Calculated properties

crystal & space group & theory & calculated minimum vertical gap between the valence and conduction bands [eV] & experiment \\
\hline
HgBr2 & R-3m & HSE06 & 2.78 & HgBr2 (Cmc21): band gap 3.3 eV \\